Simulation summary

Formula & Space group & Case & Functional & Result & measured \\
\hline
ceria (CeO2) & - & (001) plane strained biaxially by -1.5% & MS2 & volume 13.0 Å³ per atom & unstrained CeO2 (Fm-3m): volume = 13.20 Å³/atom (diffraction) \\
ordered Mg0.5Zn0.5O & P4/mmm, #123 & - & PET-OMAD-S (machine-learned potential) & shear modulus (Hill average) 100.2 GPa; Young's modulus (Hill average) 252.5 GPa; highest zone-centre vibration of the computed cell 504.5 cm⁻¹; energy of mixing from MgO and ZnO in the Fm-3m structure -10.39 meV/atom; Poisson's ratio (Hill average) 0.261; longitudinal speed of sound in a polycrystal 7.647 km/s & - \\
zirconium platinum silicide (ZrPt2Si2) & I4/mmm, #139 & - & PBEsol & volume 15.8 Å³ per atom & - \\
ordered In0.5Al0.5N & R-3m, #166 & (0001) plane strained biaxially by +1% & PBE & volume 11.0 Å³ per atom & - \\
indium aluminum phosphide (InAl2P3) & P3m1, #156 & - & PBEsol+D3(BJ) & volume 21.5 Å³ per atom & - \\
hafnium nickel germanide (HfNiGe) & F-43m, #216 & - & PBEsol & elastic constant C44 93.90 GPa; Poisson's ratio (Hill average) 0.261; longitudinal speed of sound in a polycrystal 5.140 km/s; transverse speed of sound in a polycrystal 2.925 km/s; elastic Debye temperature 383.2 K & - \\
MoVC2 & R-3m & - & PET-OMAD-S (machine-learned potential) & formation energy -0.24 eV per atom & - \\
marcasite-type RuAs2 & - & - & HSE06@PBE & calculated smallest direct gap 1.341 eV & - \\
berndtite (SnS2) & P-3m1, #164 & - & PBEsol+D3(BJ) & volume 21.1 Å³ per atom & - \\
rock salt SrS & - & - & GW (G0W0@LDA) & calculated band gap 4.06 eV & band gap = 4.32 eV (an indirect gap, at an unstated temperature) \\
CsCl-type RuSi & Pm-3m & - & r2SCAN & electron-phonon coupling constant λ 0.159; electrons' mean free path at 300 K 42.15 nm & - \\
AgLa intermetallic & Pm-3m, #221 & - & MACE-MPA-0 (machine-learned potential) & shear modulus (Hill average) 16.33 GPa; Young's modulus (Hill average) 44.00 GPa; elastic constant C11 62.03 GPa; elastic constant C12 41.14 GPa; elastic constant C44 22.03 GPa; Poisson's ratio (Hill average) 0.347 & C11 = 60.3 GPa (270 K, elastic constant measurement), C12 = 43.2 GPa (270 K, elastic constant measurement), C44 = 20.9 GPa (270 K, elastic constant measurement) \\